Computed values

Q: What does EAM (force field) give for D022 TaPd$_{3}$ (I4/mmm, #139)?
A: The average volume per atom is 15.7 A^3/atom.
Measurements on TaPd3 (I4/mmm) find a volume of 15.01 Å³/atom (diffraction).

Q: What does SOGGA give for BeCdO$_{2}$ (I-42d, #122)?
A: The average volume per atom is 10.3 A^3/atom.

Task: estimate the HSE06+D3(BJ) result for phosphorus (P) (R-3m, #166).
Answer: average volume per atom 22.8 A^3/atom
As measured, P (Cmce) has a volume of 19.03 Å³/atom (293 K, diffraction).

Q: What does PET-OMAD-S (machine-learned potential) give for GaIn$_{3}$As$_{4}$ (P2/m, #10) (at p = 6 GPa)?
A: The average volume per atom is 20.4 A^3/atom.